Relaxed structures from a DFT study of C on O's site in TiO2 (P42/mnm)

They can include metastable forms and reference structures, such as a clean host or a free molecule. Learned potentials proposed many of the starting structures, and made any amorphous part.

A periodic cell (CO51Ti26, charge +4), relaxed in r2SCAN with forces of up to 0.32 eV/Å left:
78
Lattice="9.1927 0 -2.9531 0 4.5963 -8.8593 4.5963 9.1927 0" pbc="T T T"
Ti 13.549 13.702 -11.746
O 8.313 5.516 -10.347
Ti 6.836 6.9 -10.303
O 10.074 8.203 -10.348
O 8.285 10.054 -10.301
O 10.083 12.923 -10.324
Ti 11.448 11.416 -10.237
O 5.916 6.017 -8.869
O 7.786 7.764 -8.853
O 5.932 10.705 -8.891
O 12.373 12.385 -8.859
Ti 4.633 4.567 -8.804
Ti 9.285 4.571 -8.821
O 10.613 6.002 -8.809
Ti 9.217 9.081 -8.83
Ti 4.647 9.295 -8.833
O 10.577 10.569 -8.823
O 7.871 12.33 -8.831
O 3.211 7.769 -8.744
O 5.483 3.73 -7.371
O 0.944 3.781 -7.413
O 3.619 5.473 -7.394
O 8.265 5.483 -7.396
Ti 6.889 6.898 -7.367
O 5.511 8.333 -7.375
O 10.09 8.276 -7.354
O 3.689 10.097 -7.353
O 8.264 10.056 -7.401
O 12.905 10.146 -7.352
Ti 6.923 11.548 -7.395
Ti 11.465 11.553 -7.367
Ti 11.438 6.851 -7.262
Ti 2.431 7.018 -7.168
O 3.206 3.187 -5.886
O 7.749 3.194 -5.878
Ti 9.035 4.602 -5.912
Ti 4.554 4.674 -5.865
O 5.957 6.018 -5.909
O 10.547 5.964 -5.88
O 7.768 7.786 -5.901
Ti 4.716 9.256 -5.913
Ti 9.141 9.254 -5.925
O 6.006 10.624 -5.912
O 10.57 10.594 -5.899
O 3.223 7.836 -5.812
O 8.288 0.904 -4.391
Ti 2.365 2.303 -4.43
Ti 6.797 2.284 -4.403
O 0.87 3.653 -4.393
O 5.5 3.744 -4.422
O 10.026 3.696 -4.407
O 3.699 5.527 -4.408
O 8.233 5.474 -4.404
Ti 11.39 6.757 -4.36
Ti 6.852 6.955 -4.433
O 5.48 8.331 -4.389
O 10.09 8.262 -4.443
O 8.29 10.072 -4.426
O 3.262 3.238 -3.041
O 7.829 7.744 -2.968
O 12.386 7.736 -2.958
Ti 9.264 9.085 -3.013
Ti 4.384 9.2 -3.007
O 5.926 1.404 -2.921
O 7.743 3.19 -2.939
Ti 9.092 4.536 -2.94
Ti 4.678 4.664 -2.936
O 10.539 5.974 -2.905
O 5.939 6.095 -2.88
O 3.215 7.759 -2.874
O 1.544 1.259 -2.839
C 1.966 0.74 -1.589
O 3.362 0.739 -1.525
Ti 2.404 2.742 -1.459
O 5.496 3.731 -1.451
Ti 7.049 6.835 -1.471
O 3.599 5.396 -1.449
O 5.869 8.75 -1.371

A periodic cell (CO127Ti64, charge +4), relaxed in r2SCAN:
192
Lattice="-9.1927 -9.1927 0 9.1927 -9.1927 0 0 -9.1927 11.8124" pbc="T T T"
O -1.418 -15.165 -0.001
Ti -4.572 -13.819 0.037
Ti -0.069 -13.765 0.042
Ti 4.643 -13.732 0.02
O -3.214 -12.384 0.007
O 1.385 -12.4 0.011
O 5.989 -12.375 0.011
O -5.916 -10.656 0.026
O -1.409 -10.593 0.012
O 1.391 -7.791 0.007
O 6.015 -7.81 0.007
O -1.406 -6.003 0.005
O 3.208 -6.003 0.005
Ti -0.002 -4.59 0
O 3.202 -15.226 0.092
Ti 9.007 -9.259 0.058
Ti -4.558 -9.241 0.082
O -0.825 -17.424 1.444
O -8.232 -9.99 1.431
Ti -2.315 -16.07 1.49
O -3.692 -14.686 1.491
O 0.902 -14.746 1.454
O -5.517 -12.914 1.478
O -0.905 -12.893 1.506
O 3.705 -12.893 1.493
Ti -6.89 -11.48 1.475
Ti -2.295 -11.509 1.476
Ti 2.29 -11.495 1.473
Ti 6.909 -11.483 1.55
O -3.698 -10.07 1.495
O 0.895 -10.091 1.476
O 5.519 -10.101 1.469
O -5.57 -8.304 1.456
O -0.922 -8.298 1.469
O 3.701 -8.299 1.473
Ti -2.307 -6.888 1.481
Ti 2.3 -6.892 1.469
O -3.691 -5.481 1.489
O 0.912 -5.473 1.469
O -0.913 -3.694 1.477
Ti 2.42 -15.965 1.704
O -3.176 -16.999 2.944
O -7.813 -12.367 2.949
O -1.405 -10.589 2.946
O 7.832 -10.575 2.941
Ti -0.019 -9.183 2.916
Ti 4.605 -9.21 2.929
O 1.392 -7.792 2.943
O -1.4 -5.998 2.947
Ti -0.004 -4.581 2.945
Ti 0.08 -18.372 2.998
O 1.426 -16.956 2.989
O -1.392 -15.191 2.958
O 3.239 -15.153 3.046
Ti -4.616 -13.78 2.977
Ti 0.019 -13.816 2.992
Ti 4.677 -13.734 2.966
O -3.211 -12.381 2.954
O 1.405 -12.412 2.954
O 6.023 -12.372 2.968
O -5.996 -10.593 2.96
O 3.201 -10.594 2.952
Ti -4.629 -9.171 3.009
O -3.227 -7.782 2.954
O 3.202 -6.002 2.953
O 0.914 -19.269 4.441
O -0.878 -17.482 4.428
Ti -2.289 -16.095 4.436
O -3.694 -14.686 4.429
O 5.506 -14.67 4.443
O -5.501 -12.894 4.44
O -0.9 -12.894 4.427
O 3.71 -12.872 4.431
O 8.303 -12.893 4.442
Ti -6.89 -11.503 4.441
Ti -2.296 -11.484 4.395
Ti 2.305 -11.498 4.422
O -3.705 -10.086 4.43
O 0.899 -10.096 4.409
O 5.514 -10.098 4.419
O -0.896 -8.294 4.427
O 3.703 -8.296 4.41
Ti -2.301 -6.896 4.429
Ti 2.295 -6.908 4.382
O 0.911 -5.504 4.421
O 3.683 -17.484 4.459
O 0.902 -14.696 4.456
Ti 6.946 -11.472 4.483
Ti 2.267 -16.109 4.575
Ti 0.051 -9.208 5.835
O -1.385 -19.784 5.927
O 3.197 -19.786 5.914
Ti -0.02 -18.386 5.944
Ti 4.593 -18.4 5.939
O -3.196 -16.991 5.905
O 5.994 -16.986 5.915
O -5.983 -15.203 5.907
O -1.394 -15.192 5.919
O 3.202 -15.185 5.939
Ti -4.569 -13.784 5.909
Ti -0.009 -13.779 5.931
Ti 4.573 -13.751 5.896
O -7.791 -12.406 5.915
O -3.186 -12.379 5.905
O 1.39 -12.386 5.906
O 6.004 -12.384 5.905
O -1.393 -10.578 5.902
O 3.186 -10.588 5.908
Ti 4.591 -9.188 5.85
O 1.415 -7.807 5.891
O -1.399 -5.996 5.907
Ti 0.042 -4.644 5.894
O 1.388 -16.984 5.963
Ti -6.829 -16.1 7.303
Ti -2.281 -11.477 7.317
O -0.9 -22.091 7.374
Ti -2.29 -20.722 7.41
Ti 2.297 -20.69 7.396
O -3.685 -19.304 7.355
O 0.899 -19.284 7.394
O -5.484 -17.504 7.365
O -0.914 -17.493 7.396
O 3.697 -17.488 7.403
Ti -2.3 -16.084 7.387
Ti 6.842 -16.045 7.372
O -8.302 -14.742 7.416
O -3.673 -14.669 7.377
O 0.909 -14.665 7.409
O 5.495 -14.674 7.384
O -5.479 -12.88 7.375
O -0.908 -12.879 7.396
O 3.679 -12.902 7.394
Ti 2.267 -11.469 7.382
O -3.679 -10.093 7.396
O 0.88 -10.072 7.395
O -0.878 -8.248 7.371
Ti 2.308 -16.073 7.463
Ti -0.061 -22.968 8.828
Ti -4.523 -18.456 8.776
O -5.928 -15.17 8.756
Ti 4.609 -13.794 8.841
Ti -4.553 -13.749 8.841
O -3.199 -12.367 8.849
O 3.239 -10.635 8.836
Ti -0.176 -9.164 8.753
O -3.21 -21.577 8.871
O 1.389 -21.599 8.86
O -1.409 -19.789 8.862
O 3.206 -19.804 8.877
Ti -0.008 -18.392 8.873
Ti 4.588 -18.399 8.875
O -3.251 -16.977 8.875
O 1.391 -16.982 8.881
O 6.013 -17 8.862
O -1.403 -15.195 8.866
O 3.209 -15.188 8.886
O 7.781 -15.177 8.866
Ti -0.005 -13.784 8.876
O 1.351 -12.318 8.912
O -1.362 -10.593 8.898
O -7.64 -17.14 8.962
C -7.215 -17.658 10.222
O 3.645 -22.155 10.343
O -0.914 -22.068 10.343
Ti 2.271 -20.701 10.341
O 0.89 -19.292 10.341
O 5.512 -19.293 10.343
O -3.707 -19.237 10.34
O -5.815 -17.648 10.273
O -0.917 -17.494 10.342
O 3.7 -17.49 10.344
Ti -2.313 -16.081 10.341
Ti 6.866 -16.081 10.339
Ti -6.796 -15.645 10.325
O -3.704 -14.675 10.343
O 0.91 -14.668 10.348
O 5.495 -14.694 10.34
O -0.941 -12.905 10.345
O 3.701 -12.915 10.345
Ti 2.425 -11.575 10.336
Ti -2.353 -11.548 10.313
O 0.853 -23.882 10.358
Ti -2.302 -20.668 10.354
O 8.352 -17.471 10.352
Ti 2.294 -16.093 10.365
O 1.293 -9.656 10.429
O 3.206 -19.804 11.808
Ti -0.009 -18.385 11.803
Ti 4.588 -18.397 11.809
O -3.267 -16.968 11.798
O 1.345 -12.301 11.776
O -1.364 -10.614 11.796

A periodic cell (CO51Ti26, charge +4), relaxed in HSE06 with forces of up to 0.11 eV/Å left:
78
Lattice="9.1927 0 -2.9531 0 4.5963 -8.8593 4.5963 9.1927 0" pbc="T T T"
Ti 13.518 13.696 -11.735
O 8.313 5.506 -10.351
Ti 6.83 6.903 -10.304
O 10.067 8.222 -10.337
O 8.296 10.053 -10.305
O 10.061 12.934 -10.319
Ti 11.45 11.409 -10.222
O 5.926 6.02 -8.871
O 7.775 7.759 -8.851
O 5.947 10.693 -8.887
O 12.361 12.372 -8.852
Ti 4.643 4.561 -8.778
Ti 9.299 4.562 -8.821
O 10.624 6.012 -8.805
O 3.18 7.76 -8.757
Ti 9.213 9.063 -8.82
Ti 4.646 9.3 -8.836
O 10.584 10.575 -8.826
O 7.858 12.326 -8.823
O 5.479 3.732 -7.372
O 0.926 3.773 -7.404
O 3.637 5.48 -7.382
O 8.274 5.479 -7.391
Ti 6.89 6.899 -7.363
O 5.501 8.338 -7.375
O 10.082 8.28 -7.355
O 3.699 10.092 -7.355
O 8.274 10.052 -7.393
Ti 6.914 11.551 -7.405
Ti 11.466 11.551 -7.362
Ti 11.431 6.841 -7.258
O 12.907 10.131 -7.346
Ti 2.444 7.035 -7.15
O 3.201 3.189 -5.89
O 7.746 3.189 -5.884
Ti 9.018 4.602 -5.915
Ti 4.564 4.692 -5.853
O 5.968 6.022 -5.909
O 10.56 5.974 -5.875
O 7.757 7.778 -5.899
Ti 4.744 9.266 -5.917
Ti 9.137 9.26 -5.932
O 6.013 10.624 -5.907
O 10.573 10.603 -5.896
O 3.217 7.833 -5.817
Ti 2.396 2.315 -4.451
Ti 6.798 2.282 -4.4
O 0.862 3.673 -4.403
O 5.495 3.746 -4.421
O 10.023 3.7 -4.406
O 3.707 5.526 -4.407
O 8.243 5.465 -4.408
Ti 11.389 6.753 -4.356
Ti 6.85 6.963 -4.43
O 5.474 8.328 -4.398
O 10.077 8.269 -4.434
O 8.299 10.073 -4.435
O 12.876 10.079 -4.394
O 3.25 3.239 -3.045
Ti 9.088 4.528 -2.951
O 7.823 7.732 -2.97
O 12.375 7.739 -2.954
Ti 9.271 9.08 -3.019
Ti 4.369 9.197 -3.018
O 5.933 1.409 -2.923
O 7.743 3.184 -2.939
Ti 4.688 4.665 -2.938
O 10.553 5.979 -2.909
O 5.954 6.089 -2.877
O 3.205 7.763 -2.882
O 1.548 1.259 -2.85
C 1.97 0.745 -1.606
O 3.361 0.73 -1.544
Ti 2.386 2.733 -1.475
O 5.484 3.731 -1.45
Ti 7.07 6.816 -1.476
O 3.625 5.416 -1.449
O 5.861 8.778 -1.359

A periodic cell (CO51Ti26, charge +4), relaxed in DD-RSH-CAM with forces of up to 0.22 eV/Å left:
78
Lattice="9.1927 0 -2.9531 0 4.5963 -8.8593 4.5963 9.1927 0" pbc="T T T"
Ti 13.515 13.694 -11.734
O 8.308 5.495 -10.355
Ti 6.827 6.902 -10.306
O 10.072 8.224 -10.328
O 8.3 10.048 -10.308
O 10.053 12.936 -10.316
Ti 11.453 11.403 -10.227
O 5.931 6.016 -8.868
O 5.96 10.684 -8.889
O 12.359 12.369 -8.852
Ti 4.638 4.56 -8.78
Ti 9.29 4.571 -8.819
O 10.63 6.015 -8.812
O 3.165 7.759 -8.763
O 7.772 7.758 -8.85
Ti 9.21 9.068 -8.822
Ti 4.645 9.294 -8.838
O 10.589 10.575 -8.825
O 7.853 12.329 -8.826
O 5.475 3.734 -7.372
O 0.909 3.768 -7.404
O 3.653 5.484 -7.374
O 8.277 5.48 -7.386
Ti 6.886 6.9 -7.363
O 5.498 8.343 -7.375
O 10.077 8.28 -7.358
O 3.706 10.092 -7.356
O 8.284 10.052 -7.39
Ti 11.467 11.541 -7.364
Ti 6.911 11.55 -7.41
Ti 11.436 6.841 -7.274
O 12.911 10.123 -7.344
Ti 2.446 7.032 -7.156
O 3.195 3.188 -5.892
O 7.744 3.191 -5.887
Ti 9.029 4.6 -5.919
Ti 4.573 4.687 -5.852
O 5.97 6.022 -5.903
O 10.571 5.986 -5.874
O 7.751 7.78 -5.897
Ti 4.742 9.269 -5.918
Ti 9.145 9.25 -5.93
O 6.02 10.628 -5.907
O 10.577 10.604 -5.895
O 3.217 7.831 -5.82
Ti 2.405 2.316 -4.453
Ti 6.803 2.29 -4.401
O 0.863 3.678 -4.408
O 5.491 3.749 -4.414
O 10.021 3.712 -4.406
O 3.714 5.524 -4.403
O 8.251 5.461 -4.408
Ti 11.389 6.763 -4.354
Ti 6.852 6.962 -4.427
O 5.466 8.334 -4.397
O 10.069 8.271 -4.427
O 8.306 10.073 -4.436
O 12.868 10.063 -4.395
O 3.242 3.242 -3.04
O 7.822 7.731 -2.969
Ti 9.261 9.087 -3.01
Ti 4.372 9.188 -3.013
O 5.94 1.407 -2.926
O 7.741 3.183 -2.937
Ti 9.098 4.528 -2.946
Ti 4.678 4.665 -2.932
O 10.557 5.983 -2.909
O 5.967 6.08 -2.877
O 12.368 7.739 -2.946
O 3.196 7.761 -2.886
O 1.545 1.264 -2.846
C 1.967 0.75 -1.608
O 3.352 0.726 -1.551
Ti 2.371 2.737 -1.48
Ti 7.079 6.812 -1.477
O 5.481 3.732 -1.449
O 3.629 5.422 -1.446
O 5.855 8.79 -1.364
